First-principles data

Formula  Symmetry  Case  Method  Remark  Result  experiment
NaCl-type gallium(III) arsenide  -  -  GFN1-xTB (tight binding)  without LO-TO splitting  highest optical phonon frequency at Γ 105 cm^-1  GaAs (F-43m): highest zone-centre phonon 269 cm⁻¹ (far-infrared ellipsometry)
Bi2Sb2S3Te3  R3m  -  SevenNet-0+D3(BJ) (machine-learned potential)  -  bulk modulus B 44 GPa  -
In4Ga2P3Sb3  Cm  +1.6% biaxial strain in (001), no Poisson relaxation  LDA  -  strain energy 5.700 meV/atom; mean in-plane normal stress in the tension-positive convention 2.019 GPa  -
K5Cd2As3  I4/mmm  -  PET-OMat-S (machine-learned potential)  -  G_VRH 12.09 GPa; VRH-averaged elastic modulus E 30.39 GPa; elastic stiffness c11 33.32 GPa; elastic stiffness c12 16.26 GPa; elastic stiffness c13 12.09 GPa; elastic stiffness c33 40.05 GPa  -
Fe3PdN  Pm-3m  (001) in-plane biaxial strain of +3%  PBEsol  -  D_calc 8.399 g/cc; average nearest-neighbor distance ⟨d_NN⟩ 2.066 Å; shortest Fe–neighbor distance in the first coordination shell 1.859 Å; longest Fe–X distance (X = first-shell neighbor) 1.957 Å; out-of-plane strain ε_⊥ for the (001) orientation -2.153 %  -
Al4NP3  R3m  cell parameters taken from Ga4NP3  HSE03  -  computed energy gap 0.96 eV  -
HfTi6C7  R-3m  P = 12 GPa  GFN1-xTB (tight binding)  -  cell volume per atom 9.7 Å³/atom  -
Ta2NbCo9  P-3m1  under uniaxial strain of -1.5% in the [11-20] direction  PET-OMat-S (machine-learned potential)  -  strain energy 2.889 meV/atom; longitudinal stress in uniaxial tension (+) or compression (−) -5.229 GPa  -
ScInN2  R-3m  -  PBEsol  -  cell parameter a 3.250 Å; cell length c 15.56 Å; D_calc 6.575 g/cc; average nearest-neighbor distance ⟨d_NN⟩ 2.261 Å  -
BaCaZr2O6  Imm2  -  PBEsol  -  D_calc 5.493 g/cc; average nearest-neighbor distance ⟨d_NN⟩ 2.166 Å; cell parameter a 5.846 Å; length of lattice vector b 8.133 Å; cell length c 5.797 Å; shortest Zr nearest-neighbor distance 2.070 Å  -
cubic K2SiF6  Fm-3m  +1.6% uniaxial strain along [001]  PBE+D3  -  computed energy gap 7.33 eV  unstrained K2SiF6 (Fm-3m): optical gap 9.6 eV (powder, 7.3 K, exciton peak in synchrotron VUV luminescence excitation spectrum)
HfTaC2  P-4m2  (100) in-plane biaxial strain of -1%  PBEsol  -  computed energy gap 0.00 eV  -
wurtzite cuprous chloride  -  -  HSE06  -  computed minimum direct energy gap 2.407 eV  CuCl (F-43m): band gap 3.4 eV
copper cobalt sulfide  Fd-3m  P = 2.5 GPa  PBEsol  -  density of states N(E) averaged over approximately E_F ± 0.4 eV 0.447 states/eV per atom  -
Ru5Rh  C2/m  -  PBEsol  -  cell volume per atom 13.4 Å³/atom  -
Cd2SSe  Cm  Cm-type order, 50% pairs of dissimilar atoms  Stillinger-Weber (force field)  -  ΔE relative to the Cm ordered structure (44% unlike pairs) -0.735 meV/atom  -
PbSnCSe  R3m  -  rev-vdW-DF2  -  cell volume per atom 25.9 Å³/atom  -
TlGaSSe  -  sheet  PBE  doubtful  electron affinity (EA) 4.85 eV  -
GeSi3  R-3m  -  GFN1-xTB (tight binding)  -  lowest zone-center optical phonon frequency (negative if imaginary) 85.96 cm^-1  -
zinc-blende HfC  F-43m  at 12 GPa  PBEsol  doubtful: the gap is so narrow that the bands may be inverted  directional harmonic mean hole mass ⟨1/m_h*⟩⁻¹ 1.610 m_0  -
Ga2NSb  P3m1  cell parameters taken from Ga2NAs  r2SCAN+rVV10  -  density of states N(E) averaged over approximately E_F ± 0.2 eV 0.253 states/eV per atom; avg. Fermi velocity v_F 5.240 10⁵ m/s  -
CoNiSi4  R-3m  -  r2SCAN  -  cell volume per atom 12.6 Å³/atom  -
Sb4S3Te3  Immm  -  MACE-MPA-0 (machine-learned potential)  doubtful: it relaxed to a cell whose proportions differ from the given one's by over 8%  formation enthalpy 0.05 eV/atom  -
ZnCo2S4  Fd-3m  (110) in-plane biaxial strain of +2.4%  PBEsol  -  cell volume per atom 15.7 Å³/atom  -